| crystal | space group | system | method | remark | result | observed |
|---|---|---|---|---|---|---|
| Hg2MgTe3 | P3m1, no. 156 | neutral oxygen interstitial (O_i), simulation box of 24 atoms | DFT-PBEsol | - | displacement d_max of the most displaced host atom 0.923 Å | - |
| inverse Heusler Mn2RuSi | F-43m, no. 216 | (110) facet, film thickness 4.1 Å | DFT (LDA) | doubtful: it includes the strain energy of another functional's geometry | surface energy per unit area 3.36 J/m2 | - |
| ZrWMo2Si4 | Pmm2, no. 25 | - | optB88-vdW | - | density of states within about 0.4 eV of the Fermi energy 0.569 states/eV per atom | - |
| HfCo2 | Fd-3m, no. 227 | - | DFT (r2SCAN) | - | density of states within about 0.4 eV of the Fermi energy 0.714 states/eV per atom | - |
| CaCuAlSb2 | P3m1, no. 156 | (11-20) facet, film thickness 6.6 Å | MACE-MPA-0 (machine-learned potential) | - | surface energy per unit area 0.47 J/m2 | - |
| La4TeS3O4 | Cm, no. 8 | - | MACE-MPA-0 (machine-learned potential) | - | mean atomic volume 20.6 Å³/atom | - |
| ScCu2N2Cl | P-6m2 | neutral Cl vacancy, 24-atom cell, from the pure elements | PET-OMat-S (machine-learned potential) | - | formation enthalpy 1.16 eV | - |
| 6R-CaSi2 | R-3m | neutral Si vacancy (site 2 of 2), 24-atom cell, Si-rich | PET-MAD-S 1.6 (machine-learned potential) | - | formation enthalpy 2.48 eV | - |
| Cu2AgTaSe4 | P-42m, no. 111 | molybdenum replacing tantalum (Mo_Ta), substituted fraction x = 1/4 | DFT-PBEsol | - | total spin moment per cell 1 μ_B; highest spin moment of any atom 0.625 μ_B | - |
| Ga2AlAs3 | Cm, no. 8 | - | PET-OMAD-S+D3(BJ) (machine-learned potential) | - | E_form -0.29 eV atom⁻¹ | - |
| KCd13 | Fm-3c, no. 226 | - | RPBE | doubtful: the k-mesh, or the interpolation on it, may be too coarse | density of states within about 0.4 eV of the Fermi energy 0.222 states/eV per atom | - |
| RbSrCl3 | P4/mbm, no. 127 | - | PET-MAD-S 1.6 (machine-learned potential) | - | E_form -2.61 eV atom⁻¹ | - |
| CuSe | P4/nmm, no. 129 | two-dimensional (2D) nanosheet, N = 2 layers | PBE+D3(BJ) | - | density of states within about 0.2 eV of the Fermi energy 0.739 states/eV per atom | - |
| Sc2InN3 | P-3m1 | (10-10) surface, 8.4 Å film | DFT-PBE | - | E_vac − E_CBM 3.47 eV | - |
| β-TaNO | - | - | HSE06@PBE | - | computed band gap 3.30 eV | band gap = 2.5 eV (approximate value) |
| Sc2PbSnO6 | R3, no. 146 | titanium replacing scandium (Ti_Sc) (site 1 of 2), substituted fraction x = 1/6 | vdW-DF2 | - | total spin moment per cell 1 μ_B; highest spin moment of any atom 0.341 μ_B | - |
| HfSe2 | P6_3/mmc, no. 194 | two-dimensional (2D) nanosheet, N = 3 layers | PBE+D3(BJ) | - | avg. NN distance r_NN 2.690 Å; thickness between the outermost atoms 16.24 Å; average interlayer spacing 6.434 Å | - |
| dhcp Co | P6_3/mmc, no. 194 | (0001) facet, film thickness 13.9 Å | AM05 | - | E_vac − E_F 4.74 eV | Co (hcp, P63/mmc): work function = 5.1 eV ((0001) face, 300 K, photoemission) |
| Zr | - | (0001)-oriented film, slab thickness of about 13 Å | DFT-PBE | - | computed band gap 0.00 eV | - |
| stishovite (SiO2) | - | (110) facet, film thickness 6.0 Å | DFT-PBE | - | ionization potential 8.12 eV | SiO2 (amorphous): ionisation energy = 9.4 eV |
| SnCu | - | (10-10)-oriented film, slab thickness of about 7 Å | AM05 | doubtful | density of states within about 0.2 eV of the Fermi energy 0.478 states/eV per atom | - |
| WMoTe4 | Pmmn, no. 59 | two-dimensional (2D) nanosheet, 1L | DFT (r2SCAN) | - | ionization potential 4.90 eV | - |
| Co3Ag3Sb2 | P4mm, no. 99 | tin replacing antimony (Sn_Sb) (13-fold site), with 12.5% tin | DFT-PBEsol | - | lattice constant a 3.956 Å; lattice parameter c 7.948 Å; ⟨d_NN⟩ (dopant site, 13-fold coordination) 2.888 Å; relative change in mean atomic volume -0.402 % | - |
| 2H delafossite CuInO2 | - | neutral oxygen vacancy (V_O), simulation box of 32 atoms | DFT-PBE | - | displacement d_max of the most displaced host atom 0.363 Å | - |
| WVSe4 | P-6m2, no. 187 | neutral tungsten vacancy (Vac_W), simulation box of 24 atoms | PBE+D3(BJ) | - | mean radial shift ⟨Δr⟩ of the defect's first neighbours (negative if inward) -0.034 Å; displacement d_max of the most displaced host atom 0.040 Å | - |
| Ge4STe3 | Cm, no. 8 | - | PET-MAD-S 1.6 (machine-learned potential) | - | E_form -0.06 eV atom⁻¹ | - |
| YInP2 | R-3m, no. 166 | - | PET-OMat-S (machine-learned potential) | - | lowest zone-center optical phonon frequency (negative if imaginary) 84.98 cm-1 | - |
| LiAgBi2O6 | R3, no. 146 | - | r²SCAN+D4 | doubtful: the cell and its end members may not have kept one structure | E_mix (ref. AgBiO3 and LiBiO3, both R-3) 12.32 meV/atom | - |
| Nb4V2C3 | C2/m, no. 12 | tungsten replacing vanadium (W_V), with 12.5% tungsten | DFT (r2SCAN) | - | density of states within about 0.4 eV of the Fermi energy 0.479 states/eV per atom | - |
| Ta3B4 | Immm, no. 71 | (010) facet, film thickness 6.5 Å | DFT-PBEsol | - | avg. NN distance r_NN 2.019 Å; height difference between the highest and lowest nuclei in the film 4.938 Å; separation of the closest pair of atoms 1.755 Å | - |
| Sc6AlInN8 | Cm, no. 8 | - | DFT-PBEsol | - | crystal density 4.926 g/cm3; avg. NN distance r_NN 2.193 Å; lattice constant a 20.64 Å; cell length b 3.147 Å; lattice parameter c 5.459 Å; conventional unit cell angle β 95.30 deg | - |
| In4PAsSb2 | R3m, no. 160 | neutral phosphorus on the arsenic site (P_As), 32-atom cell, chemical potentials of the pure elements | DFT (LDA) | doubtful: it includes the strain energy of another functional's geometry | formation enthalpy 0.22 eV | - |